Crystal, Space group, System, Theory, Remark, Result, observed
intermetallic TaMnCoGa, "F-43m, #216", -, HSE06, doubtful, calculated energy gap 1.13 eV, -
intermetallic CaFe2Al3, "P4/mmm, #123", -, PBEsol+DMFT, -, largest long-lived d-shell local moment in the paramagnetic state 1.155 μ_B; largest instantaneous d-shell moment m_inst 1.981 μ_B; quasiparticle mass renormalisation 2.530, -
Cd4MgBeS2Se4, Cm, -, SCAN+rVV10, -, electron effective mass m* 0.15 mₑ, -
As2GeTe4, "R-3m, #166", -3.6% uniaxial strain parallel to [1-100], r2SCAN+rVV10, -, volume per atom 27.4 A^3/atom, -
mercury oxide (HgO), "P3_221, #154", -, HSE06+D3(BJ), -, calculated energy gap 2.15 eV, HgO (Pnma): band gap 2.15 eV (300 K)
magnesium mercury telluride (MgHg6Te7), "R3m, #160", +1.6% uniaxial strain parallel to [0001], HSE06, -, calculated minimum direct band gap 0.150 eV, -
cesium sodium aluminum bromide (Cs2NaAlBr6), "Fm-3m, #225", -, r2SCAN+D3(BJ)-ATM, -, volume per atom 31.7 A^3/atom, -
intermetallic NbFePtPd, "I-4m2, #119", constrained to the VFePtPd lattice, mBEEF, -, density of electronic states g(E) within roughly 0.2 eV on either side of the Fermi level 0.585 states/eV per atom; avg. Fermi velocity v_F 3.293 10⁵ m/s; spin polarisation in the vicinity of the Fermi level -46.21 %; maximum local spin moment 2.390 μ_B, -
InMn2O6Sb, "R3, #146", constrained to the Mg2InSbO6 lattice, PBEsol, -, density of electronic states g(E) within roughly 0.2 eV on either side of the Fermi level 0.261 states/eV per atom; spin polarisation in the vicinity of the Fermi level 91.40 %; maximum local spin moment 4.131 μ_B, "unstrained InMn2O6Sb (alloy, R3): ordered moment 3.2 μB (for Mn, 2 K, neutron powder diffraction)"
GeSbSc, "P4/nmm, #129", -, PBEsol, -, second-order elastic constant C33 141.9 GPa; second-order elastic constant C44 58.99 GPa; unscreened plasma energy averaged over polarisation directions 5.369 eV; intraband plasma frequency ω_p (E ∥ ab) 6.121 eV; direction-averaged ρλ 11.21 10⁻¹⁶ Ω m²; product of resistivity and electron mean free path in the ab plane 9.046 10⁻¹⁶ Ω m², -
intermetallic WCr2, "Fd-3m, #227", -, r²SCAN, -, density of electronic states g(E) within roughly 0.2 eV on either side of the Fermi level 1.370 states/eV per atom, -
Pb5SSe3Te, "R3m, #160", -, PET-OMAD-S (machine-learned potential), -, "lowest q = 0 optical phonon frequency ν_opt (minus sign if imaginary) 30.63 cm⁻¹; mean κ_lat (T = 300 K) 1.038 W m-1 K-1; 300 K lattice thermal conductivity (LTC) transverse to the c axis 1.013 W m-1 K-1; lattice thermal conductivity parallel to c (300 K) 1.087 W m-1 K-1; mean phonon thermal conductivity κ_ph at 300 K, excluding phonon-isotope scattering 1.039 W m-1 K-1", -
zinc telluride (ZnTe), "F-43m, #216", +1% uniaxial strain parallel to [111], bond-order (force field), -, energy relative to the unstrained structure 0.581 meV/atom; uniaxial normal stress (compression negative) 0.679 GPa, -
Ba2HfS2Se2, "I4/mmm, #139", -, PBEsol, without LO-TO splitting, highest-frequency Γ mode without LO–TO splitting 359 cm⁻¹, -
hafnium zirconium tin selenide (Hf2ZrSnSe8), "C2/m, #12", -, rVV10, -, volume per atom 26.4 A^3/atom, -
Li2MgSnTe4, P2/m, -, HSE06, -, formation energy -0.69 eV per atom, -